First-principles data

## SnInCa2N in P4/mmm, no. 123
r2SCAN results
unscreened intraband plasma energy: 3.79 eV
unscreened plasma energy (minimum over polarisation directions): 3.61 eV
energy of the lowest-lying plasmon: 11.44 eV
negative of the ratio of the real to the imaginary part of the permittivity at 633 nm: 0.03
percentage of solar radiation absorbed by an opaque slab: 48 %
visible light transmittance of a 10 nm film: 24 %

## In3CuZr2 in Cm, no. 8
r2SCAN results
bare plasma frequency ωpl: 2.30 eV
√⟨v_F²⟩: 4.00 ×10⁵ m/s
bulk resistivity × electron mean free path: 39.6 ×10⁻¹⁶ Ω m²
minimum plasma energy ħω_p: 1.84 eV
maximum Drude plasma frequency: 2.99 eV
figure of merit ρλ along the optimal transport axis: 23.8 ×10⁻¹⁶ Ω m²

## CrCu6O8 in Fm-3m, no. 225
r2SCAN+U results
computed Eg^dir: 0.06 eV

## In2O3 (indium(III) oxide) in C2/m, no. 12
r2SCAN results
minimum indium–oxygen bond distance d_min: 2.06 Å

## Al2Rh2MnTi2Mg in P-4m2, no. 115
r2SCAN results
minimum titanium–manganese bond distance d_min: 2.65 Å
minimum titanium–rhodium bond distance d_min: 2.65 Å
minimum manganese–aluminum bond distance d_min: 2.66 Å
minimum rhodium–aluminum bond distance d_min: 2.66 Å
minimum magnesium–aluminum bond distance d_min: 2.70 Å

## Bi2IrSc5 in Pnma, no. 62
r2SCAN results
n(Bi 6p) per atom summed over filled states: 4.0
band center ε_6p − EF of occupied Bi states: -3.14 eV

## In3AuAgIrY3 in P-6, no. 174
r2SCAN results
total DOS at the Fermi energy calculated with SOC: 0.47 per eV per atom

## RuNb2Hf2 in I4/mmm, no. 139, 99Ru Mössbauer effect
r2SCAN results
Ru isomer shift relative to Ru metal: -0.10 mm/s
ruthenium nuclear quadrupole coupling e²Qq: -0.36 mm/s
electric field gradient (EFG) Vzz at ruthenium nuclei: -4.71 ×10²¹ V/m²
asymmetry parameter η of the Ru EFG tensor: 0.00

## MnCaRbCl6 in C2, no. 5
r2SCAN+U+rVV10 results
minimum manganese–chlorine bond distance d_min: 2.31 Å
minimum calcium–chlorine bond distance d_min: 2.65 Å
minimum rubidium–chlorine bond distance d_min: 3.23 Å

## C20H18N2O2S2 in P-1, no. 2
r2SCAN+rVV10 results
V/N: 9.3 Å³/atom
experiment: volume = 9.63 Å³/atom (100 K, diffraction)

## Al3Pd4Y in R-3m, no. 166
r2SCAN results
density of states at the Fermi level: 0.32 per eV per atom

## W2InCuO8 in C2/c, no. 15
r2SCAN shifted to the HSE06 gap results
computed optical absorption onset relative to Eg: 0.06 eV
direct absorption edge (α = 10 μm⁻¹): 1.82 eV
linear absorption coefficient (direct transitions, 589 nm): 13 per μm
ideal solar conversion efficiency of a 0.5 micron thick PV cell without phonon-assisted absorption: 27.0 %

## RuMgEuH6 in F-43m, no. 216
r2SCAN results
computed Eg^dir: 0.15 eV

## C12H10B2N2O2 in P21/c
r2SCAN+rVV10 results
shear modulus G: 6.0 GPa
elastic modulus (E): 15.9 GPa
transverse contraction ratio: 0.32
ρ: 1.47 g/cm³
modulus of hydrostatic compression: 13.7 GPa
universal anisotropic index: 2.6

## PaInLiCl6 in P-31c, no. 163
r2SCAN+rVV10 results
me* (∥ ab): 29 m_0

## MgCl2·10H2O in C2/m, no. 12
r2SCAN+rVV10 results
electron effective mass along [010]: 0.44 m_0
electron effective mass me* at 8° from c: 0.47 m_0
electron effective mass at 8° from the normal to the bc plane: 0.49 m_0

## Sr14Sn3P12 in R3
r2SCAN + spin-orbit coupling results
hole-band spin splitting: 3 meV
spin-splitting energy ΔE (CB): 1 meV

## PtRh5 in Amm2, no. 38
r2SCAN results
smallest rhodium–rhodium separation d_min: 2.66 Å
smallest platinum–platinum separation d_min: 2.71 Å

## Au8Ni4Y in I4/mmm, no. 139
r2SCAN results
electric field gradient (EFG) Vzz at yttrium nuclei: 3.32 ×10²¹ V/m²
asymmetry parameter η of the Y EFG tensor: 0.01
electric field gradient (EFG) Vzz at nickel nuclei: -2.94 ×10²¹ V/m²
asymmetry parameter η of the Ni EFG tensor: 0.06
magnitude of the Ni quadrupole coupling constant: 11.5 MHz
highest ν_NQR(Ni): 5.77 MHz

## Bi2S3 (bismuth(III) sulfide) in R-3c, no. 167
r2SCAN shifted to the HSE06 gap + spin-orbit coupling results
long-wavelength refractive index: 3.71
clamped-ion dielectric permittivity ε(∞): 13.8
refractive index at a wavelength of 589 nm: 4.78
optical birefringence (λ → ∞): 0.093
birefringence Δn at 589 nm: 0.402
direct absorption edge (α = 1 μm⁻¹): 1.15 eV
experiment: Bi2S3 (orthorhombic, Pnma): electronic permittivity = 10.9

## Tm2YbS4 in Pnma
r2SCAN results
Tm 5d projected DOS at the Fermi level (states/eV per Tm atom): 0.016
Yb 5d projected DOS at the Fermi level (states/eV per Yb atom): 0.014
Yb 4f projected DOS at the Fermi level (states/eV per Yb atom): 2.28
S 3p projected DOS at the Fermi level (states/eV per S atom): 0.006

## TiFe6Al in P4/mmm
r2SCAN results
enthalpy of formation: -0.11 eV/atom

## LaCoSeO6 in P312
r2SCAN+U results
n(La 5d) per atom summed over filled states: 1.0
occupied La 5d band centre relative to the VBM: -3.55 eV
n(La 4f) per atom summed over filled states: 0.2
occupied La 4f band centre relative to the VBM: -2.25 eV
n(Co 3d) per atom summed over filled states: 7.1
occupied Co 3d band centre relative to the VBM: -2.00 eV

## UCePo4 in Imm2, no. 44
r2SCAN+rVV10 results
max. atomic-sphere spin moment ms: 2.53 μB